r²SCAN run on Ti4CoSn in P4/mcc finished: mean atomic volume = 17 Å³/atom
r²SCAN run on plutonium fluoride (Pu₃F₈) in Pm3̄m finished: mean atomic volume = 17 Å³/atom
r²SCAN run on Zr3RhPtAuZn3 in P-6 finished: mean atomic volume = 17 Å³/atom
r²SCAN run on Sr₂UO₂N₂ in I4/mmm finished: mean atomic volume = 17 Å³/atom
r2SCAN+rVV10 run on Rb₂Sb₄S₇ in P1̄ finished: mean atomic volume = 30 Å³/atom [lab value: Rb2Sb4S7 (P21/c): volume 28.39 Å³/atom (diffraction)]
r²SCAN run on NaPd2Ge2 in I4/mmm finished: mean atomic volume = 18 Å³/atom
r2SCAN+rVV10 run on strontium copper bismuth antimonide (SrCuBiSb) in P4/nmm finished: mean atomic volume = 27 Å³/atom
r²SCAN run on TiNb6In2 in C2/m finished: mean atomic volume = 19 Å³/atom
r2SCAN+rVV10 run on silver chloride (AgCl₃) in R3̄m finished: mean atomic volume = 25 Å³/atom
r2SCAN+rVV10 run on CsLa2CuSe3S in Cmcm finished: mean atomic volume = 29 Å³/atom
r²SCAN run on yttrium magnesium carbide (Y₈MgC₄) in C2/m finished: mean atomic volume = 23 Å³/atom
r²SCAN run on Pd3Au2In2 in R-3m finished: mean atomic volume = 17 Å³/atom